Computed values

InAlN2 (indium aluminum nitride) in P3m1, #156, +1.5% uniaxial strain along [0001] | PBE | calculated smallest direct gap 0.449 eV [observed: Al0.5In0.5N (alloy, wurtzite, P63mc): optical gap 2.56 eV (film, sputtered on sapphire, degenerate n-type 10^20-10^21 cm-3, Burstein-Moss shifted)]
sodium potassium niobate in R3m, #160 | SevenNet-0 (machine-learned potential) | formation energy -2.45 eV per atom
antifluorite dimagnesium germanide | PBEsol | volume 21.5 Å³ per atom
layered lithium nickelate in R-3m, #166, +3.6% biaxial strain in the (0001) plane | PBEsol | density of states within about 0.2 eV of the Fermi level 0.568 states/eV per atom | mean Fermi velocity 1.542 10⁵ m/s | spin polarisation near the Fermi level 99.67 % | largest spin moment on one atom 0.733 μB | energy relative to the unstrained cell 20.86 meV/atom | mean in-plane stress, positive in tension 11.17 GPa
hexagonal barium dibromide | PBEsol | elastic constant C33 43.90 GPa | elastic constant C44 15.50 GPa
SiGa in P63mc, at 2 GPa | PBEsol | density of states within about 0.2 eV of the Fermi level 0.352 states/eV per atom | mean Fermi velocity 9.829 10⁵ m/s
CuAu-ordered Ga2AsP, +3% biaxial strain in the (001) plane, other dimensions held | PBE0@PBE | calculated smallest direct gap 1.623 eV [observed: GaP0.5As0.5 (alloy, F-43m): smallest direct gap 2.04 eV (polycrystal, 1e+17 carriers per cm³, 300 K, electroreflectance)]
Ba3ZrTi2O9 (barium zirconium titanium oxide) in P4mm, #99, -2.4% biaxial strain in the (001) plane | CHGNet 0.3.0 (machine-learned potential) | energy relative to the unstrained cell 7.294 meV/atom | mean in-plane stress, positive in tension -3.042 GPa
NbZrC2 in P4/mmm | PBEsol | density 7.352 g/cm³ | mean distance to the nearest neighbour 2.265 Å | lattice constant a 3.222 Å | lattice constant c 4.530 Å | mean distance from the Nb site to its 6 nearest neighbours 2.274 Å
MnZn4Se5 (manganese zinc selenide) in R3m, #160 | PBEsol | largest spin moment on one atom 4.262 μB
YFeSi (yttrium iron silicide) in P4/nmm, #129 | PET-OMat-S (machine-learned potential) | formation energy -0.64 eV per atom
TiCu in P-6m2 | MACE-MPA-0 (machine-learned potential) | lowest optical phonon at the zone centre (negative if imaginary) 116.4 cm⁻¹
In3Br2I in P-6m2, #187 | SevenNet-0 (machine-learned potential) | lowest optical phonon at the zone centre (negative if imaginary) 15.43 cm⁻¹
Ti2Nb3VN6 (titanium niobium vanadium nitride) in P3m1, #156, +3% biaxial strain in the (0001) plane | PBEsol | strain normal to the (0001) plane -3.067 %
cubic BZO in Pm-3m, #221, on the lattice of PbZrO3 | PBEsol | lowest optical phonon at the zone centre (negative if imaginary) 101.2 cm⁻¹ | mean electronic relative permittivity 4.937 | long-wavelength refractive index (mean over directions) 2.222 | birefringence (extraordinary less ordinary index) 0.000 [observed: unstrained BaZrO3 (Pm-3m): electronic permittivity 4]
anti-Ruddlesden-Popper Ca4Sb2O in I4/mmm | PBEsol | mean electron effective mass 0.20 electron masses
ScGaAl2O6 in R3, +3.6% biaxial strain in the (10-10) plane, other dimensions held | LDA | calculated smallest direct gap 3.907 eV
InGaMgO4 in R3m | PBEsol | density 5.561 g/cm³ | mean distance to the nearest neighbour 1.987 Å | lattice constant a 3.341 Å | lattice constant c 25.28 Å | mean distance from the Mg site to its 4 nearest neighbours 1.983 Å
Ge3Sb2Se3Te3 in C2/m, #12, +2.4% biaxial strain in the (001) plane | PBEsol | volume 27.1 Å³ per atom
TlI-type silver(I) chloride | PBE | volume 21.4 Å³ per atom [observed: AgCl (Fm-3m): volume 21.33 Å³/atom (diffraction)]
La-Hg compound LaHg2 in P6/mmm, #191, -3% biaxial strain in the (0001) plane, other dimensions held | PBE | mean distance to the nearest neighbour 3.023 Å | shortest distance from La to its first shell of neighbours 3.374 Å | longest distance from La to its first shell of neighbours 3.620 Å
Zr2Nb3N5 (zirconium niobium nitride) in R-3m, #166 | PET-MAD-S 1.6 (machine-learned potential) | volume 11.4 Å³ per atom
A15-type V3Ge, +3% uniaxial strain along [111] | r²SCAN | volume 13.4 Å³ per atom [observed: unstrained V3Ge (Pm-3n): volume 13.48 Å³/atom (diffraction)]
YSc6AlN8 (yttrium scandium aluminum nitride) in C2/m, #12, +1.6% uniaxial strain along [001] | PBE | energy relative to the unstrained cell 2.582 meV/atom | uniaxial stress, positive in tension 4.464 GPa
Sn3Ge4C in P3m1, #156, -0.75% biaxial strain in the (10-10) plane | GFN1-xTB (tight binding) (remark: doubtful: the cells may differ in a second way, such as a distortion that only some of them made, so their differences needn't come from the stated change) | volume 23.1 Å³ per atom
MnPt2CoB2 in Cm, +3.6% biaxial strain in the (001) plane | PBEsol | density of states within about 0.2 eV of the Fermi level 0.730 states/eV per atom | spin polarisation near the Fermi level -31.36 % | largest spin moment on one atom 3.079 μB | energy relative to the unstrained cell 19.04 meV/atom | mean in-plane stress, positive in tension 8.236 GPa
NaSbSeTe in R3m, #160 | HSE06@PBE | calculated smallest direct gap 1.653 eV
O3-NaCoO2 in R-3m, +3% uniaxial strain along [1-100] | WC | volume 9.5 Å³ per atom
ZrPtGe2 (zirconium platinum germanide) in Pmn21, #31, +3.6% biaxial strain in the (010) plane | rSCAN | density of states within about 0.2 eV of the Fermi level 0.382 states/eV per atom
CsCl-type LuCd in Pm-3m, #221 | PBEsol | density 10.12 g/cm³ | mean distance to the nearest neighbour 3.128 Å | lattice constant a 3.612 Å | mean distance from the Lu site to its 8 nearest neighbours 3.128 Å [observed: a = 3.64 Å (CsCl type, 298 K)]
Nb2WVO8 (niobium tungsten vanadium oxide) in C2/m, #12, +0.8% biaxial strain in the (100) plane | PBE (remark: not the ground state) | net magnetic moment 0.19 μB per atom
RuPdNi2Ge4 (ruthenium palladium nickel germanide) in Pm, #6 | SCAN | density of states within about 0.2 eV of the Fermi level 0.314 states/eV per atom